When the silver cadmium gallium sulfide AgCd2GaS4 (Pmn21, orthorhombic) is calculated with HSE06, the calculated bandgap energy is 2.2 eV. As measured, AgCd2GaS4 (Pmn21) has a band gap of 2.28 eV (single crystal, 297 K, optical absorption edge).